AuCaPtSr [F-43m, #216], (110)-oriented surface, t_film = 5.1 Å by PBEsol (remark: doubtful) -> density of states within about 0.2 eV of the Fermi level 0.432 states/eV per atom
half-Heusler lithium magnesium nitride, (110)-oriented surface, t_film = 5.3 Å by LDA -> calculated band gap 0.84 eV; vs measured: bulk LiMgN (alloy, Fm-3m): band gap 3.3 eV